PBE run on Ag2MnGeSe4 (space group I-42m), on the lattice of Ag2MnGeTe4 finished: largest atomic spin magnetic moment = 4.689 μB
SevenNet-l3i5 (machine-learned potential) run on IrCu (space group R-3m) finished: mean atomic volume = 14 Å³/atom
HSE06@PBE run on Hf₂N₂FBr, sheet finished: calculated band gap = 3.7 eV
MACE-MPA-0 (machine-learned potential) run on WMoN2 (space group Pmm2) finished: mean atomic volume = 10 Å³/atom
PET-OMat-S+D3(BJ) (machine-learned potential) run on zinc-blende ZnTe finished: mean atomic volume = 28 Å³/atom [experiment: volume = 28.22 Å³/atom (diffraction)]
SevenNet-0 (machine-learned potential) run on rhombohedral BiAgO₂ (space group R3̄m) finished: lowest zone-centre optic mode frequency (negative when imaginary) = -41.07 1/cm
PBEsol run on rock-salt HgTe (space group Fm-3m), started as R-3m (remark: doubtful) finished: energy relative to the P3221 phase = 35.92 meV per atom
PBEsol run on CsLiNb2O6 (space group P4/mmm) finished: elastic tensor component C33 = 387.2 GPa, elastic tensor component C44 = 77.70 GPa, Hill-averaged Poisson ratio = 0.269, longitudinal sound velocity vl (polycrystalline) = 7.707 km s⁻¹, S-wave velocity of the polycrystalline material = 4.335 km s⁻¹, elastic-constant Debye temperature TD = 611.9 K
PBEsol run on tetragonal Al₂PbTe₄ (space group I422) finished: calculated density = 5.928 g cm⁻³, average distance from each atom to its closest neighbor = 2.747 Å, cell length a = 8.070 Å, lattice parameter c = 6.639 Å, mean bond length between the Pb site and its 8 nearest neighbours = 3.396 Å
HSE06 run on trigonal ZnMg₂O₃ (space group P3̄m1) finished: calculated band gap = 4.9 eV
PBEsol run on monoclinic Al₃GaAsSb₃ (space group Cm) finished: calculated density = 4.459 g cm⁻³, average distance from each atom to its closest neighbor = 2.567 Å, cell length a = 14.15 Å, unit-cell edge length b = 4.269 Å, lattice parameter c = 7.398 Å, lattice parameter β (conventional cell) = 100.1 °
PBE run on orthorhombic SnPbMg₂S₄ (space group Cmmm) (remark: doubtful: it includes the strain energy of another functional's geometry) finished: formation energy = -0.8 eV per atom